Computed values

NiWO4 (P2/c, monoclinic) by DFT-r2SCAN (remark: not the ground state) -> maximum atom-resolved spin moment 1.625 μB [experimental value: ordered moment 2.25 μB (single crystal, for Ni, single-crystal neutron diffraction)]